DFT results

At the evGW0@PBEsol level, Y4Bi2Se9 (P-1) shows a calculated bandgap energy of 2.55 eV.
According to r2SCAN, PbSnO3 (Pnma) (at 6 GPa) has a calculated bandgap energy of 2.43 eV. When PbSnO3 (Fd-3m) at ambient pressure is measured, the band gap is 2.8 eV (powder, UV-vis diffuse reflectance).